TlGaSSe (P-6m2, No. 187) / PBE+D3(BJ) / average volume per atom 26 Å³/atom
TiZrO4 (P-4m2, No. 115) / GGA-PBE / average volume per atom 11 Å³/atom
TiNiZn2 (Fm-3m, No. 225) / GGA-PBEsol / average volume per atom 13 Å³/atom
RuCoNi2Si8 (Cmmm, No. 65), biaxial ε∥ = +1.5%, (001) plane / r²SCAN / average volume per atom 13 Å³/atom
Hg2ClI (I4mm, No. 107), ε_[110] = +3%, uniaxial / rev-vdW-DF2 / average volume per atom 33 Å³/atom
gamma-Si3N4 (Fd-3m) / LDA / average volume per atom 8 Å³/atom; vs experimental value: Si3N4 (P63/m): volume 10.40 Å³/atom (295 K, diffraction)
BiI (Fm-3m, No. 225) / r2SCAN+rVV10 / average volume per atom 37 Å³/atom; vs experimental value: BiI (C2/m): volume 39.78 Å³/atom (diffraction)
PbSn2C3 (P3m1) / PBE+D3 / average volume per atom 17 Å³/atom
Sr2ZrTiO6 (Amm2, No. 38), P = 8 GPa / PET-OMat-S (machine-learned potential) / average volume per atom 13 Å³/atom
HfZr3O8 (Pmm2, No. 25), biaxial ε∥ = +1.6%, (100) plane / PET-MAD-S 1.6+D3(BJ) (machine-learned potential) / average volume per atom 11 Å³/atom
Ag, ε_[110] = -1.5%, uniaxial / SCC-DFTB (tight binding) / average volume per atom 19 Å³/atom; vs experimental value: unstrained Ag (Fm-3m): volume 16.87 Å³/atom (diffraction)
TaGe2 (I4/mmm, No. 139) / r²SCAN / average volume per atom 16 Å³/atom; vs experimental value: TaGe2 (P6222): volume 15.79 Å³/atom (diffraction)